formula & symmetry & lab value & theory & cell volume per atom [A^3/atom] \\
\hline
cubic GeTe & Fm-3m & volume = 27.27 Å³/atom (diffraction) & rSCAN & 26.6 \\